At the DFT (LDA) level, GeS in Cmcm shows a density of states within about 0.2 eV of the Fermi level of 0.076 states/eV per atom.

According to HSE06+BSE, Ba2LaSbO6 in C2/m (on the lattice of Ba2LaBiO6) (remark: doubtful) has a binding energy of the lowest direct exciton of 0.837 eV and a refractive index at 589 nm with excitons of 2.042.

According to PET-OMAD-S (machine-learned potential), Hg₄S₃Se in R3m, #160 has an energy of formation of -0.19 eV per atom.

According to GLLB-SC, InAl₃Sb₄ in I4̄2m, #121 (+1% biaxial strain in the (100) plane) has a computed smallest direct gap of 1.690 eV.

According to DFT-r2SCAN, NiCuAl₂ in R3m, #160 (remark: without LO-TO splitting) has a top optical phonon of 366 cm⁻¹.

At the DFT-PBEsol level, MgHg₂Cd₃S₃Te₃ in P31m, #157 shows an energy of formation of -0.44 eV per atom.

According to PET-OMat-S+D3(BJ) (machine-learned potential), Cd₂SeTe in I4̄2d, #122 has an energy of formation of -0.45 eV per atom.

At the PET-OMAD-S (machine-learned potential) level, Zr₃Pd₄Bi₄ in I4̄2m, #121 shows a bulk modulus of 91 GPa.

At the DFT-r2SCAN level, MoCuPt in I4mm shows an energy of formation of -0.10 eV per atom.

At the DFT-PBEsol level, La₂Co₂AlSi in P4mm, #99 shows a density of states within about 0.2 eV of the Fermi level of 0.651 states/eV per atom.

According to DFT-PBEsol, Ta2Se3 in P21/m (+2.4% biaxial strain in the (100) plane, other dimensions held) has a lowest optical phonon at the zone centre (negative if imaginary) of 69.67 cm⁻¹.

At the PBEsol+D3(BJ) level, Ag2CdGeS4 in I-4 (+2.25% biaxial strain in the (001) plane) shows a volume of 21.9 Å³ per atom.

At the r2SCAN-L level, Ag₂TlGaSSe₃ in P1, #1 shows a volume of 26.3 Å³ per atom.

At the DFT-HSE06 level, Ga4PAs3 in P-43m shows a computed smallest direct gap of 1.652 eV. In the lab, Ga4PAs3 (alloy, F-43m) shows a band gap of 1.72 eV (film, photoluminescence).

At the DFT-PBEsol level, Cd₂ZnSeTe₂ in Cm, #8 shows an energy of formation of -0.45 eV per atom.

According to DFT-HSE06, Cu3Au-type Pt₃Sn (+1% biaxial strain in the (111) plane) (remark: without LO-TO splitting) has a top optical phonon of 172 cm⁻¹.

According to DFT-PBEsol, ScBiO₃ in Cc, #9 (+3% biaxial strain in the (100) plane) has a lowest optical phonon at the zone centre (negative if imaginary) of 24.47 cm⁻¹, a mean electronic relative permittivity of 5.775 and a long-wavelength refractive index (mean over directions) of 2.403.

At the MACE-MPA-0 (machine-learned potential) level, Mo2Rh3Ag3 in Amm2 shows a volume of 15.9 Å³ per atom.

At the r2SCAN+SOC level, BeHg4SSe4 in R3m shows an energy of formation of -0.33 eV per atom.

According to DFT-HSE06, Ti4TaV3Mn2 in Amm2 (+1% uniaxial strain along [100]) has a computed band gap of 0.00 eV.

According to DFT (LDA), MnCoTe in F-43m (+3% uniaxial strain along [111], other dimensions held) has a density of states within about 0.2 eV of the Fermi level of 0.500 states/eV per atom, a mean Fermi velocity of 3.826 10⁵ m/s, a spin polarisation near the Fermi level of 99.88 % and a largest spin moment on one atom of 3.387 μB.

At the DFT-HSE06 level, SrHfO₃ in R3̄, #148 (on the lattice of CaHfO3) shows a computed smallest direct gap of 6.526 eV. When SrHfO3 (Pnma) is measured, the band gap is 6.1 eV (film, spectroscopic ellipsometry).

At the optB88-vdW level, Na₂LiRhCl₆ in R3, #146 (remark: doubtful: it includes the strain energy of another functional's geometry) shows an energy of formation of -1.55 eV per atom.

According to MACE-MPA-0+D3(BJ) (machine-learned potential), AlNbO₄ in Cmmm, #65 has a bulk modulus of 210 GPa.

According to PET-MAD-S 1.6 (machine-learned potential), CdZnGa₄O₈ in R3m, #160 has an elastic constant C44 of 48.46 GPa, a Poisson's ratio (Hill average) of 0.354, a longitudinal speed of sound in a polycrystal of 6.370 km/s, a transverse speed of sound in a polycrystal of 3.028 km/s and an elastic Debye temperature of 457.0 K.

At the PET-OMAD-S (machine-learned potential) level, InAl₅N₆ in R3, #146 shows a bulk modulus of 184 GPa.

At the DFT-r2SCAN level, K₄TlF₅ in I4, #79 shows a volume of 19.4 Å³ per atom.

At the DFT (LDA) level, CrAlS₃ in Cmc2₁, #36 (on the lattice of CrAlSe3) shows a net moment of 0.60 μB per atom.

According to r2SCAN+rVV10, Mn₃Te₄ in R3̄m, #166 has a largest spin moment on one atom of 4.507 μB.

At the PET-OMat-S (machine-learned potential) level, Ga₂B₄As₃Sb₃ in P3m1, #156 shows an energy of formation of 0.17 eV per atom.

According to r2SCAN0, Zr₂Te₃SeCl₄ in Cm, #8 (+3% shear strain between [100] and [010]) has a computed band gap of 2.31 eV.

According to DFT-PBEsol, Pb₅S₄Te in R3̄m, #166 (remark: doubtful) has a mean electron mass of 0.12 electron masses.